Calculated properties

compound & symmetry & case & functional & remark & magnetization M [μB/atom] & expt. \\
\hline
CsCl-type CdTm & Pm-3m, No. 221 & - & PBEsol & - & 0.6 & - \\
orthorhombic BCCr2Pt & Cmcm, No. 63 & - & PBE & - & 0.1 & - \\
FePt2Al & P4/mmm & - & PBE & - & 0.8 & - \\
Ag2CoAl & P3m1 & at 2.5 GPa & LDA (VWN) & - & 0.3 & - \\
CoAu2CdZn4 & R-3m & - & PBEsol & - & 0.1 & - \\
bcc Fe & Im-3m, No. 229 & (001)-plane biaxial strain: +1.5% & PBEsol & - & 2.2 & unstrained Fe (Im-3m): saturation moment per atom = 2.2 μB (bulk) \\
Fe2PtNi & Cmmm & - & PBE & - & 1.6 & - \\
orthorhombic Ba2O6RuTi & Pmm2, No. 25 & applied [010]–[100] shear of +1.5% & PBEsol & - & 0.0 & - \\
orthorhombic Cd3MnSeTe3 & Amm2, No. 38 & P = 4 GPa & HSE06 & - & 0.6 & - \\
orthorhombic CoGd3Ge2 & Pnma, No. 62 & - & PBE+U & - & 3.6 & - \\
orthorhombic InNi3 & Cmmm, No. 65 & same cell size and shape as PdNi3 & PW91 & - & 0.1 & - \\
CaCu5-type NdPt5 & - & - & revPBE & - & 0.5 & - \\
tetragonal F7Fe2NaRb2 & I4/mmm, No. 139 & - & r2SCAN & - & 0.0 & - \\
triclinic MoNiO7V & P-1, No. 2 & - & r2SCAN & - & 0.3 & - \\
MnSnN2 & P3m1 & - & LDA & - & 0.5 & - \\
monoclinic FeMnO6Sr4 & Cc, No. 9 & - & r2SCAN & - & 0.1 & - \\
HfVO4 & P-421m & -1% biaxial strain in the (001) plane & PBEsol & - & 0.2 & - \\
L10 FeNi & P4/mmm, No. 123 & +1.5% strain along [100], no Poisson relaxation & PBEsol & - & 1.6 & unstrained FeNi (alloy, Fm-3m): saturation moment per atom = 1.64 μB (magnetic induction) \\
orthorhombic CrLa3O8Pb & Cmcm, No. 63 & - & PBE+U & - & 0.1 & - \\
CoPtNi2 & P2/m & - & LAK & - & 1.0 & - \\
rhombohedral B2MnNa2O6 & R-3, No. 148 & - & r2SCAN & - & 0.3 & - \\
rhombohedral CdMnSeTe & R3m, No. 160 & - & SCAN & not the ground state & 1.2 & - \\
SnFeH2 & Cmmm & - & PBEsol & - & 0.5 & - \\
monoclinic CoFe3Pt8 & P2/m, No. 10 & - & LDA & not the ground state & 1.1 & - \\